Simulation summary

Crystal & Space group & Case & Theory & Result & experiment \\
\hline
BaAl2Te4 & P4/nbm & - & r2SCANh & volume 35.9 Å³/atom & volume 34.77 Å³/atom (diffraction) \\
Ba$_2$Cr$_3$RuAs$_4$ & No. 12 & - & r2SCAN & formation energy -0.72 eV/atom & - \\
ScHfTi & No. 194 & - & PBEsol & formation energy 0.07 eV/atom & - \\
ZrNbAs & No. 62 & - & r2SCAN & formation energy -0.99 eV/atom & - \\
ZrCuSiAs-type LaMnAsO & P4/nmm & transition: Néel & PBE+U linear response & Curie-Weiss temperature by linear response -1610 K; magnon bandwidth by linear response 91 meV; magnon speed by linear response 25.0 km/s & - \\
KInSe$_2$ & No. 166 & - & r2SCAN & electronic permittivity by r2SCAN 5.93 & - \\
BaTh2SeS4 & I4/mcm & - & r2SCAN & net magnetic moment 0.00 μB/atom & - \\
Cs$_2$HfTe$_2$Se & No. 20 & - & r2SCAN & net magnetic moment 0.00 μB/atom & - \\
Nb2NiB2H & P4/mbm & - & r2SCAN & formation energy -0.56 eV/atom & - \\
pyrochlore Lu$_2$Ti$_2$O$_7$ & - & - & r2SCAN & density 7.41 g/cm³; energy above competing phases 19 meV/atom; cohesive energy 7.04 eV/atom & density 7290 kg/m³ \\
La$_2$Rh$_4$P$_3$ & No. 119 & - & r2SCAN & net magnetic moment 0.00 μB/atom & - \\
GdCd$_3$ & No. 194 & - & r2SCAN & shear modulus 17.5 GPa; Young's modulus 48 GPa & - \\